We ran LDA on trigonal HfTe$_{2}$ in #164 and found that its atomic volume is 27.5 Å3/atom.
We ran MACE-MPA-0 (machine-learned potential) on SrSnTi2Se6 in P4/mmm and found that its lowest optical phonon frequency at Γ (imaginary shown as negative) is -111.6 cm⁻¹.
When Mo3InSe3 in P63/m is calculated with PET-OMAD-S (machine-learned potential), the atomic volume is 21.3 Å3/atom.
When a nanosheet of ZrPtSe$_{2}$Te$_{2}$ (+3% biaxial strain in its plane) is calculated with HSE06@PBE (remark: doubtful), the valence band maximum below the vacuum level is 5.32 eV.
When gamma-MoC is calculated with GGA-PBE, the near-Fermi-level density of states (DOS, window half-width ≈ 0.2 eV) is 0.216 states/eV per atom and the avg. Fermi velocity v$_{F}$ is 5.550 10⁵ m/s.
When rhombohedral NaAg$_{4}$Sb$_{2}$ in #166 is calculated with GGA-PBE, the near-Fermi-level density of states (DOS, window half-width ≈ 0.2 eV) is 0.300 states/eV per atom.
When orthorhombic MgTiCl$_{3}$ in #63 is calculated with GGA-PBEsol (remark: doubtful), the near-Fermi-level density of states (DOS, window half-width ≈ 0.2 eV) is 0.361 states/eV per atom and the near-E$_{F}$ spin polarization is 88.72 %.
When orthorhombic Pd$_{3}$Nb$_{2}$Se$_{8}$ in #55 (-1% biaxial strain in the (001) plane) is calculated with r²SCAN, the unit-cell parameter a is 10.90 Å, the lattice parameter b is 15.23 Å, the c lattice constant is 3.601 Å, the theoretical density is 6.315 g/cm3, the nearest-neighbor distance averaged over all atoms is 2.478 Å and the smallest first-neighbour distance of selenium is 2.437 Å.
We ran CHGNet 0.3.0 (machine-learned potential) on orthorhombic WV$_{3}$O$_{8}$ in #65 and found that its atomic volume is 11.0 Å3/atom.
We ran GGA-PBEsol on orthorhombic CoMo$_{3}$ in #71 (remark: not the ground state) and found that its near-Fermi-level density of states (DOS, window half-width ≈ 0.2 eV) is 1.093 states/eV per atom, its avg. Fermi velocity v$_{F}$ is 3.496 10⁵ m/s, its near-E$_{F}$ spin polarization is -24.88 %, its maximum atom-resolved spin moment is 1.011 μ_B, its Drude plasma energy ħω_p averaged over directions is 5.669 eV and its bulk resistivity × MFP, directional mean is 6.964 10⁻¹⁶ Ω m².
When tetragonal Hf$_{3}$Ti$_{5}$N$_{8}$ in #115 is calculated with BLYP (remark: doubtful: it includes the strain energy of another functional's geometry), the ΔE$_{f}$ is -1.64 eV atom⁻¹.
We ran PW91 on hexagonal TaNbCo$_{6}$ in #187 (+2.4% uniaxial strain along [0001]) and found that its calculated band gap is 0.00 eV.
When anatase-type ZrO$_{2}$ is calculated with GGA-PBE, the calculated min. direct gap is 4.187 eV. In the lab, ZrO2 (monoclinic, P21/c) shows a smallest direct gap of 5.3 eV (electron energy loss spectroscopy).
When tetragonal TiNb$_{2}$N$_{3}$ in #139 is calculated with MACE-MPA-0 (machine-learned potential), the incompressibility is 285 GPa.
When YbSnWO6 in P4mm (at 6 GPa) is calculated with r²SCAN, the near-Fermi-level density of states (DOS, window half-width ≈ 0.2 eV) is 0.657 states/eV per atom.
When monoclinic MoCrGe$_{2}$S$_{2}$ in #10 (+3% biaxial strain in the (001) plane, other dimensions held) is calculated with GGA-PBEsol, the calculated band gap is 0.00 eV.